First-principles data

DFT-PBEsol run on orthorhombic Ti2HfBaO7 in Imma, no. 74, at 12 gigapascals finished: hole mass (harmonic mean over directions) = 0.707 m_e
PW91 run on rock-salt NaBr in Fm-3m finished: computed band gap = 4.1 eV [lab value: band gap 7.5 eV (NaCl structure, approximate value)]
DFT-PBEsol run on cubic Zn3O4 in Fd-3m, no. 227, keeping the Co3O4 lattice finished: mean distance to the nearest neighbour = 1.860 Å, mean distance from the Zn site to its first shell of neighbours = 1.911 Å
PET-OMat-S (machine-learned potential) run on Pt2GeSi in P4mm finished: bulk modulus = 155 GPa
DFT-PBEsol run on tetragonal ScAg2YH8 in I-4, no. 82 finished: computed smallest direct gap = 0.864 eV
DFT-PBE run on tetragonal FeMoB2 in I41md, no. 109 finished: density of states within about 0.2 eV of the Fermi level = 0.455 states/eV per atom, spin polarisation near the Fermi level = -26.52 %, largest spin moment on one atom = 1.702 μB
PET-OMat-S (machine-learned potential) run on tetragonal GeS2 (germanium(IV) sulfide) in I-42d, no. 122, under uniaxial strain of +2% in the [110] direction finished: volume = 26 Å³ per atom [lab value: unstrained GeS2 (I-42d): volume 22.88 Å³/atom (diffraction)]
DFT-r2SCAN run on trigonal Al2AsSb in P3m1, no. 156 (remark: doubtful: it includes the strain energy of another functional's geometry) finished: energy of formation = -0.4 eV per atom
GFN1-xTB (tight binding) run on Mo2SSe3, isolated sheet finished: hole mass (harmonic mean over directions) = 1.966 m_e
PET-OMAD-S (machine-learned potential) run on AlGa5N6 in Cm finished: lowest optical phonon at the zone centre (negative if imaginary) = 135.0 cm⁻¹
DFT (LDA) run on rhombohedral Zn3Cd2S3Se2 in R3m, no. 160, biaxially strained by -1.6% in the (0001) plane finished: hole mass (harmonic mean over directions) = 0.296 m_e, energy relative to the unstrained cell = 4.832 meV/atom, mean in-plane stress, positive in tension = -2.066 GPa
DFT-PBEsol run on trigonal GaAl2N3 in P3m1, no. 156 finished: volume = 11 Å³ per atom
MACE-MPA-0 (machine-learned potential) run on rhombohedral NbGa3Li3O8 in R-3m, no. 166 (remark: without LO-TO splitting) finished: top optical phonon = 599 cm⁻¹
DFT-PBE run on orthorhombic NiZrSi2 in Pmn21, no. 31, uniaxial strain ∥ [001]: +3%, transverse dimensions constant finished: density of states within about 0.2 eV of the Fermi level = 0.330 states/eV per atom, energy relative to the unstrained cell = 8.122 meV/atom, uniaxial stress, positive in tension = 5.423 GPa
DFT-PBEsol run on wurtzite cadmium(II) oxide, biaxially strained by +2% in the (11-20) plane finished: lowest optical phonon at the zone centre (negative if imaginary) = 51.82 cm⁻¹
DFT (LDA) run on orthorhombic NbTaP2 in Imm2, no. 44 finished: lowest optical phonon at the zone centre (negative if imaginary) = 165.2 cm⁻¹
PET-OMat-S+D3(BJ) (machine-learned potential) run on 19H-SiC in P3m1, +2% biaxial strain in the (10-10) plane finished: energy relative to the unstrained cell = 13.59 meV/atom, mean in-plane stress, positive in tension = 10.27 GPa
DFT-PBEsol run on tetragonal BiSrNO2 in I4/mcm, no. 140, at 5 gigapascals finished: volume = 14 Å³ per atom
DFT (LDA) run on tetragonal SnGePb6 in P-42m, no. 111 finished: volume = 37 Å³ per atom
rigid-ion Morse (force field) run on Al2O3 in R3m, at 7.5 GPa finished: volume = 9 Å³ per atom [lab value: Al2O3 (R-3c) at ambient pressure: volume 8.53 Å³/atom (diffraction)]
DFT-PBE run on trigonal ReMoS2Se2 in P3m1, no. 156 finished: density of states within about 0.2 eV of the Fermi level = 0.471 states/eV per atom
DFT-r2SCAN run on orthorhombic Fe3GeO5 in Pmn21, no. 31 finished: largest spin moment on one atom = 3.600 μB
DFT-PBE run on tetragonal TlNaI2 in P4/mmm, no. 123 finished: energy of formation = -1.0 eV per atom
PET-OMAD-S (machine-learned potential) run on LiAg3Cl2Br2 in P4mm, +1% uniaxial strain along [100] finished: volume = 21 Å³ per atom
MACE-MPA-0 (machine-learned potential) run on triclinic SiO2 (silicon dioxide) in P1, no. 1 finished: energy relative to the C2 structure = 0.00 meV/atom
rev-vdW-DF2 run on monoclinic MoSnS4 in P2/m, no. 10 finished: lattice constant a = 5.502 Å, lattice constant b = 3.451 Å, lattice constant c = 6.523 Å, density = 4.600 g/cm³, mean distance to the nearest neighbour = 2.449 Å, β of the conventional cell = 92.18 °
DFT-PBEsol run on trigonal Zn3BeS4 in P3m1, no. 156 finished: elastic constant C13 = 47.70 GPa, elastic constant C33 = 169.5 GPa, elastic constant C44 = 32.13 GPa
DFT-PBEsol run on gupeiite (triiron silicide) (remark: without LO-TO splitting) finished: top optical phonon = 352 cm⁻¹
BLYP run on ThPb in I41/amd finished: volume = 33 Å³ per atom [lab value: volume 29.15 Å³/atom (diffraction)]
PBE+U run on tetragonal V4Cs2O9 in P42/m, no. 84 finished: energy of formation = -2.5 eV per atom
DFT-PBE run on Ta2O5 in Cmmm, -1.5% uniaxial strain along [100] finished: lattice constant a = 3.813 Å, lattice constant b = 13.26 Å, lattice constant c = 3.893 Å, density = 7.456 g/cm³, mean distance to the nearest neighbour = 1.944 Å, shortest distance from O to its first shell of neighbours = 1.915 Å [lab value: unstrained Ta2O5 (α (tetragonal)): density 8.37 g/cm³ (296 K)]
DFT-PBE run on orthorhombic WTa5C6 in Cmmm, no. 65, under uniaxial strain of -1% in the [001] direction finished: volume = 11 Å³ per atom